We ran EAM (force field) on hexagonal AlCu3Ti2(10-10) surface (P6_3/mmc) (4.3 Å thick film) and found that its surface energy is 1.58 J/m2.
We ran SCAN+rVV10 on a neutral Ag vacancy (V_Ag) in tetragonal AgCa2NRh (P4/mmm) (supercell of 30 atoms) and found that its density of states within about 0.4 eV of the Fermi level is 0.373 states/eV per atom.
We ran r2SCAN+SOC on tetragonal Cu4RhZn5(110) surface (P4/mmm) (8.3 Å thick film) (remark: doubtful: it includes the strain energy of another functional's geometry) and found that its surface energy is 1.42 J/m2.
We ran r2SCAN+D3(BJ)-ATM on the (100) surface of CaAg2SnS4 (I-42m) (15.3 Å film) and found that its electron affinity is 4.23 eV.
We ran SevenNet-0 (machine-learned potential) on monoclinic F5LuSr (C2/c) and found that its formation energy is -4.05 eV/atom.
We ran mBEEF on substitutional Sb on the Ta site (Sb_Ta) in monoclinic Cl4Ta (C2/m) (on 1 of 12 sublattice sites) (remark: doubtful: it includes the strain energy of another functional's geometry) and found that its substitution energy is 2.83 eV.
When tetragonal GaRu2W(110) surface (P4/mmm) (6.3 Å thick film) is calculated with DFT-LDA, the theoretical band gap is 0.00 eV.
When neutral antisite Ta on the Fe sublattice (Ta_Fe) in rhombohedral FeMg2O6Ta (R3) (supercell of 40 atoms) is calculated with DFT (PBEsol) (remark: not the ground state), the net spin moment of the cell is 13 μB and the largest spin moment on one atom is 3.511 μB.
We ran HISS on a neutral Se vacancy (V_Se) (next to 1 Ga and 3 Rh) in a sheet of GaRhSe3 (supercell of 20 atoms) (remark: doubtful) and found that its electron affinity is 4.30 eV.
We ran r2SCAN meta-GGA on orthorhombic OsSi2 (Cmce) and found that its lattice constant a is 10.17 Å, its lattice constant b is 8.107 Å and its lattice constant c is 8.222 Å. As measured, OsSi2 (Cmce) has a = 10.15, b = 8.117, c = 8.223 Å (on the paper's own axes).
We ran TM on tetragonal MgPt2Sc2(100) surface (P4/mbm) (3.7 Å thick film) and found that its density of states within about 0.2 eV of the Fermi level is 0.829 states/eV per atom.
We ran DFT (PBEsol) on tetragonal MgPd2Zn (P4/mmm) and found that its elastic Debye temperature is 326.4 K.
We ran DFT (PBEsol) on orthorhombic CrIrZn7 (Imm2) and found that its volume is 13.6 Å³/atom.
We ran BLYP on P substituting for Se in Rh3Bi2Se2 (C2/m) (25% P) and found that its density of states within about 0.4 eV of the Fermi level is 0.498 states/eV per atom.
We ran HISS on monoclinic BaCrCuTe3(010) surface (P2_1/m) (10.5 Å thick film) and found that its magnetic moment is 0.50 μB/atom.
When a (100) film of BaYb2NiO5 (about 7 Å thick, with Pt for the outermost Ni) is calculated with DFT (PBEsol) (remark: doubtful), the density of states within about 0.2 eV of the Fermi level is 2.006 states/eV per atom and the spin polarisation near the Fermi level is -91.99 %.